DFT results

We ran GGA-PBEsol on a (110) surface slab of Co2GaAl (t ≈ 8 Å, outermost Al atoms replaced with In) and found that its vacuum work function is 4.7 eV.

We ran LDA on the point defect H(O) in α-silver gallate (on 1 of 14 sublattice sites) and found that its calculated widest DOS gap near the Fermi level E_F is 1.134 eV and its calculated HOMO-LUMO gap is 0.000 eV. In experiments on undoped AgGaO2 (R-3m), the optical gap is 2.38 eV (optical onset).

We ran vdW-DF2 on the (100) surface of Pb4GeTe5 in I4 (15.0 Å film) and found that its conduction band minimum below the vacuum level is 4.1 eV.

We ran HSE on the K2HgCl4 (010) surface in C2/m (t_film = 10.4 Å) and found that its E_surf is 0.1 J m⁻².

When the neutral point defect Va(Cu) (site 1 of 3) in Cu6TaVTe8 in P-4m2 (32 atoms/cell) is calculated with HSE, the calculated widest DOS gap near the Fermi level E_F is 1.389 eV and the calculated HOMO-LUMO gap is 0.000 eV.

We ran GGA-PBEsol on the Ti2V2GaS8 (110) surface in Imm2 (t_film = 4.8 Å) and found that its E_surf is 0.4 J m⁻².

We ran HSE on the dicobalt germanide (100) surface in Pnma (t_film = 9.9 Å) and found that its vacuum work function is 4.5 eV.

We ran GGA-PBEsol on LiLuTe2 in R-3m and found that its m_e* is 0.35 m₀.

We ran HSEsol on the BaAg4Sb2 (100) surface in P42/mnm (t_film = 12.7 Å) and found that its density of states within about 0.2 eV of the Fermi energy is 0.231 states/eV per atom.

When the neutral point defect Vac(Ca) (next to 12 Ag, 3 Ca and 1 Ga) in Ca3Ag8Ga in Cm (36-atom cell, μ_i = μ_i(pure element)) is calculated with HSE (remark: doubtful: it includes the strain energy of another functional's geometry), the formation enthalpy is 1.4 eV.

We ran GGA-PBEsol on the Y4ZnC2Bi (11-20) surface in P-6m2 (t_film = 5.4 Å) and found that its density of states within about 0.2 eV of the Fermi energy is 0.829 states/eV per atom.

When the Cs2HgSnTe4 (100) surface in I-42m (t_film = 9.0 Å) is calculated with SG4 (remark: doubtful: it includes the strain energy of another functional's geometry), the E_surf is 0.1 J m⁻².

We ran HSE on the Mg2Ga (10-10) surface in P-62m (t_film = 20.1 Å) (remark: doubtful: it includes the strain energy of another functional's geometry) and found that its E_surf is 0.8 J m⁻².

When the neutral point defect Sr(i) in SrLaAs2O8 in I-4 (24-atom cell, μ_i = μ_i(pure element)) is calculated with r2SCAN+D4, the formation enthalpy is -5.2 eV.

When Zr8Ni2AlGa in P422 is calculated with GGA-PBEsol, the ΔH_f is -0.4 eV per atom.

We ran r²SCAN on CrRu3Al2 in Cmmm and found that its average volume per atom is 13 Å^3/atom.

We ran r²SCAN on Cr2Mn3Al in P4/mmm and found that its minimum optical phonon frequency ω_min at the Γ point (imaginary modes negative) is 120.7 1/cm.

When PbFe2HfO6 in Amm2 is calculated with HLE16 (remark: not the ground state), the maximum site-projected spin moment is 3.920 μB.

We ran GGA-PBEsol on a sheet of TaGaOCl4 in C2 (1 layer) and found that its ionization potential (IP) is 7.1 eV.

When Ga3Al2B3P8 in P222 is calculated with LDA (remark: doubtful: it includes the strain energy of another functional's geometry), the ΔH_f is -0.3 eV per atom.

When Ba2Sr7 in P-3m1 is calculated with r²SCAN, the average volume per atom is 58 Å^3/atom.

We ran PET-MAD-S 1.6 (machine-learned potential) on Ca4Pd2Au in R-3m (remark: without LO-TO splitting) and found that its highest phonon wavenumber at q = 0 (without LO–TO splitting) is 212 1/cm.

We ran SCAN+rVV10 on the Mg3PdIn (100) surface in C2/m (t_film = 10.2 Å) and found that its calculated band gap is 0.0 eV.

We ran SCAN on CdI2-type silicon(IV) sulfide and found that its calculated widest DOS gap near the Fermi level E_F is 1.734 eV and its calculated HOMO-LUMO gap is 1.734 eV.

When the (110) surface of YWC2 in Pnma (4.3 Å film) is calculated with PET-OMat-S (machine-learned potential), the E_surf is 2.0 J m⁻².

When the point defect Zr(Bi) in trirutile MgBi2O6 (on 1 of 8 sublattice sites) is calculated with r2SCAN+rVV10, the substitution energy is -6.2 eV.

When Zr4Mo4SiGe3 in Pm is calculated with GGA-PBEsol, the average volume per atom is 17 Å^3/atom.

We ran r²SCAN on the BaZnBiSb (100) surface in I4/mmm (t_film = 9.1 Å) and found that its vacuum work function is 3.6 eV.

When the neutral point defect Ni(Ga) in TaNi6Ga in P4/mmm (32-atom cell, μ_i = μ_i(pure element)) is calculated with PET-OMat-S (machine-learned potential), the formation enthalpy is 1.6 eV.

When a (10-10) surface slab of SrMgGa4 (thickness: approx. 12 Å, indexing: ordered cell) is calculated with MS-PBEl, the vacuum work function is 4.0 eV.

We ran PBEsol+DMFT on the point defect Co(Al) in MoSi2-type Au2Al (on 1 of 9 sublattice sites) and found that its maximum long-time d-shell magnetic moment in the paramagnetic phase is 1.561 μB and its max. d-shell μ_inst is 1.779 μB.

When YNi4Sb2 in P42/mnm is calculated with optPBE-vdW, the density of states within about 0.4 eV of the Fermi energy is 0.785 states/eV per atom.